Simulation summary

MS0 predicts that the neutral point defect V_As (site 1 of 2) in rhombohedral Al₇P₅As₂ (R3m) (56-atom host supercell) (remark: doubtful) has a computed largest E_g near the Fermi energy of 0.527 eV.
SOGGA11-X gives the point defect Bi_Te in monoclinic Ba₆S₅Te (C2/m) (1 in every 4 substituted) (remark: doubtful) a computed largest E_g near the Fermi energy of 2.464 eV.
M06-SX predicts that triclinic ordered In₀.₅Ga₀.₅Se₀.₈₇₅Te₀.₁₂₅ (P1) has a computed largest E_g near the Fermi energy of 0.819 eV and a computed energy gap between occupied and unoccupied states of 0.819 eV.
HISS+SOC gives the neutral point defect Oᵢ in tetragonal AuGaTe₂ (I4̄2d) (32-atom host supercell) a computed largest E_g near the Fermi energy of 0.611 eV and a computed energy gap between occupied and unoccupied states of 0.611 eV.
HSE06 predicts that the neutral point defect V_Ga (site 3 of 7) in monoclinic Ga₇As₄Sb₃ (Cm) (28-atom host supercell) has a computed largest E_g near the Fermi energy of 0.308 eV and a computed energy gap between occupied and unoccupied states of 0.000 eV.
HSE06 predicts that Zn substituting for V in scheelite-type YVO4 (I41/a) (1 in 4) has a computed largest E_g near the Fermi energy of 1.749 eV, a computed energy gap between occupied and unoccupied states of 0.264 eV, a net spin magnetic moment per cell of 3 μB and a maximum atom-resolved spin moment of 0.786 μB. Experimentally, undoped YVO4 (I41/amd) has a band gap of 3.8 eV.
GW (G₀W₀@r²SCAN) predicts that the point defect Be_Cu (5-fold site) in mcbirneyite (Cu₃V₂O₈) (1 in every 6 substituted) has a computed largest E_g near the Fermi energy of 2.430 eV and a computed energy gap between occupied and unoccupied states of 2.430 eV. Experimentally, undoped Cu3V2O8 (P-1) has a band gap of 2.18 eV (powder, diffuse reflectance).
HSE06 predicts that the neutral point defect V_Te in orthorhombic Zn₃S₂Te (Imm2) (30-atom host supercell) has a computed largest E_g near the Fermi energy of 2.519 eV and a computed energy gap between occupied and unoccupied states of 2.519 eV.
HSE12s predicts that a neutral S vacancy (next to 1 Cd, 2 Hg and 1 Zn) in Cd2HgZnS4 (P1) (32-atom cell) has a computed largest E_g near the Fermi energy of 2.323 eV and a computed energy gap between occupied and unoccupied states of 2.323 eV.
HSE06 predicts that the point defect Se_Ga in wurtzite GaP (P6₃mc) (1 in every 24 substituted) (remark: doubtful) has a computed largest E_g near the Fermi energy of 0.561 eV and a computed energy gap between occupied and unoccupied states of 0.561 eV. In experiments on GaP (P63mc), the band gap is 2.19 eV (nanostructure, film, 10 K, photoluminescence excitation).
HISS+SOC predicts that Ga substituting for In in Ba3In2P4 (C2/c) (1 in 8) has a computed largest E_g near the Fermi energy of 2.042 eV and a computed energy gap between occupied and unoccupied states of 2.042 eV.
PBEsol predicts that a neutral Al vacancy (site 2 of 2) in GaAl6As7 (R3) (56-atom cell) has a computed largest E_g near the Fermi energy of 1.138 eV and a computed energy gap between occupied and unoccupied states of 0.000 eV.
HSE06 gives the neutral point defect V_K in tetragonal KTaN₂ (I4̄2d) (32-atom host supercell) a computed largest E_g near the Fermi energy of 3.574 eV and a computed energy gap between occupied and unoccupied states of 0.000 eV. As measured, undoped KTaN2 (Pbca) has a band gap of 2.5 eV (powder, diffuse reflectance).
GW (G₀W₀@r²SCAN) gives a neutral H interstitial in antifluorite Na2Se (Fm-3m) (24-atom cell) a computed largest E_g near the Fermi energy of 2.283 eV and a computed energy gap between occupied and unoccupied states of 2.283 eV.
HSE06 gives SrTiO3 (R-3c) a computed largest E_g near the Fermi energy of 3.385 eV and a computed energy gap between occupied and unoccupied states of 3.385 eV. Experimentally, SrTiO3 (perovskite, Pm-3m) has a band gap of 3.25 eV (indirect).
HISS gives the neutral point defect V_Se (3-fold site) in a sheet of Bi₂SSe₂ (35-atom host supercell) a computed largest E_g near the Fermi energy of 1.074 eV and a computed energy gap between occupied and unoccupied states of 1.074 eV.
HSE06 gives Cd5B3O9Cl (Cm) a computed largest E_g near the Fermi energy of 3.578 eV and a computed energy gap between occupied and unoccupied states of 3.578 eV.
r²SCAN+D3(BJ) gives the point defect Se_Cl in monoclinic Sb₄O₅Cl₂ (P2₁/c) (1 in every 8 substituted) a computed largest E_g near the Fermi energy of 2.091 eV and a computed energy gap between occupied and unoccupied states of 0.654 eV. When undoped Sb4O5Cl2 (P21/c) is measured, the band gap is 3.4 eV (powder, UV-vis absorption edge).
HSE06 gives the point defect W_Si in orthorhombic SiS₂ (Ibam) (1 in every 16 substituted) a computed largest E_g near the Fermi energy of 1.559 eV and a computed energy gap between occupied and unoccupied states of 1.511 eV.
DSH predicts that the neutral point defect V_In (site 1 of 2) in rhombohedral In₂GaN₃ (R3) (24-atom host supercell) has a computed largest E_g near the Fermi energy of 0.358 eV, a computed energy gap between occupied and unoccupied states of 0.141 eV, a net spin magnetic moment per cell of 3 μB and a maximum atom-resolved spin moment of 0.681 μB.
r²SCAN0 predicts that Cl substituting for S (site 1 of 5) in NaPS3 (P21/m) (1 in 24) has a computed largest E_g near the Fermi energy of 2.607 eV, a computed energy gap between occupied and unoccupied states of 2.607 eV, a net spin magnetic moment per cell of 1 μB and a maximum atom-resolved spin moment of 0.231 μB.
HSE06 predicts that a neutral Sn vacancy in Cu2SnS2Se (Cm) (36-atom cell) has a computed largest E_g near the Fermi energy of 0.468 eV and a computed energy gap between occupied and unoccupied states of 0.000 eV.
HSE06 gives Cd substituting for In in Cs2InCl5 (I4mm) (1 in 4) a computed largest E_g near the Fermi energy of 3.991 eV, a computed energy gap between occupied and unoccupied states of 0.694 eV, a net spin magnetic moment per cell of 1 μB and a maximum atom-resolved spin moment of 0.186 μB.
CAM-B3LYP predicts that the point defect S_O (site 3 of 3) in monoclinic SrTeO₃ (P2₁/c) (1 in every 24 substituted) has a computed largest E_g near the Fermi energy of 7.705 eV and a computed energy gap between occupied and unoccupied states of 7.705 eV.